When tetragonal ordered Sr0.5Ca0.5O (space group P4/mmm) (at 2 GPa) is calculated with r²SCAN (remark: without LO-TO splitting), the ω_max(Γ) is 395 1/cm. When LaYPtZn (space group Amm2) is calculated with PET-MAD-S 1.6 (machine-learned potential) (remark: without LO-TO splitting), the ω_max(Γ) is 164 1/cm. We ran SG4 on 4H-Ge (space group P63/mmc) (-2.4% strain applied along the [11-20] axis) (remark: without LO-TO splitting) and found that its ω_max(Γ) is 292 1/cm. Measurements on unstrained Ge (Fd-3m) find a highest zone-centre phonon of 301 cm⁻¹ (Raman spectroscopy). When Gd3AlC (space group Pm-3m) (-3.6% biaxial strain in the (001) plane) is calculated with SevenNet-0 (machine-learned potential) (remark: without LO-TO splitting), the ω_max(Γ) is 514 1/cm. We ran PBEsol on orthorhombic TiFeO3 (space group Amm2) (remark: without LO-TO splitting) and found that its ω_max(Γ) is 643 1/cm. In experiments on TiFeO3 (ilmenite, R-3), the highest zone-centre phonon is 681.7 cm⁻¹ (300 K, Raman spectroscopy). We ran rVV10 on monoclinic ZnN6 (space group P21/c) (-1.5% strain applied along the [010] axis) (remark: without LO-TO splitting) and found that its ω_max(Γ) is 2182 1/cm. When TlSeS (space group P21/c) is calculated with PET-OMat-S (machine-learned potential) (remark: without LO-TO splitting), the ω_max(Γ) is 292 1/cm. When orthorhombic TiPtCu2 (space group Cmcm) is calculated with EAM (force field) (remark: without LO-TO splitting), the ω_max(Γ) is 300 1/cm. We ran PET-OMat-S (machine-learned potential) on NiAgCu2 (space group P2/m) (remark: without LO-TO splitting) and found that its ω_max(Γ) is 257 1/cm. When FeCoAl2 (space group Fm-3m) (at 10 GPa) is calculated with EAM (force field) (remark: without LO-TO splitting), the ω_max(Γ) is 325 1/cm. We ran r²SCAN+D3(BJ) on rhombohedral Cu2TeCl6 (space group R-3) (remark: without LO-TO splitting) and found that its ω_max(Γ) is 269 1/cm. When hexagonal ordered CaCuSb0.5As0.5 (space group P-6m2) is calculated with PET-OMAD-S (machine-learned potential) (remark: without LO-TO splitting), the ω_max(Γ) is 240 1/cm. We ran PBEsol on tetragonal RbCdPO4 (space group I-4) (remark: without LO-TO splitting) and found that its ω_max(Γ) is 1000 1/cm. When Ge2As2Te5 (space group P-3m1) (-1.5% uniaxial strain along [11-20]) is calculated with rVV10 (remark: without LO-TO splitting), the ω_max(Γ) is 178 1/cm. When trigonal YAgSeS (space group P3m1) ((0001) in-plane biaxial strain of +0.5%) is calculated with r²SCAN (remark: without LO-TO splitting), the ω_max(Γ) is 323 1/cm. When Pb2LaTaO6 (space group R-3) is calculated with SevenNet-0 (machine-learned potential) (remark: without LO-TO splitting), the ω_max(Γ) is 700 1/cm.